First-principles data

When Ca<sub>2</sub>NiPd in Fm-3m (using the Ca<sub>2</sub>PtPd cell parameters) is calculated with PBEsol+DMFT, the largest lasting moment of a d shell in the paramagnet is 0.113 μB, the largest instantaneous moment of a d shell is 0.853 μB and the mass enhancement of the quasiparticles is 1.232.
We ran r2SCAN+D3(BJ) on CsKS in P4/nmm and found that its calculated smallest direct gap is 2.983 eV.
We ran HSE on K<sub>2</sub>CuIrH<sub>6</sub> in P-3m1 and found that its calculated band gap is 3.24 eV.
When K<sub>2</sub>N<sub>2</sub>Cl in C2/m is calculated with r²SCAN, the volume is 23.5 Å³/atom.
When vacancy-ordered double perovskite Rb<sub>2</sub>SnCl<sub>6</sub> (uniaxially strained by -2% along [001]) is calculated with r²SCAN, the calculated smallest direct gap is 3.007 eV. Measurements on unstrained Rb2SnCl6 (Fm-3m) find an optical gap of 4.42 eV (powder, diffuse reflectance).
We ran LDA on Cr<sub>2</sub>Ru<sub>5</sub>Ir in I4/mmm (remark: not the ground state; doubtful: it includes the strain energy of another functional's geometry) and found that its formation energy is 0.05 eV/atom.
We ran HSE on Pt2Pd2Hg in Immm and found that its calculated band gap is 0.00 eV.
When Ti<sub>3</sub>Mo<sub>2</sub>Ni in P4/mmm is calculated with PET-OMat-S (machine-learned potential) (remark: without LO-TO splitting), the highest zone-center phonon frequency is 262 cm-1.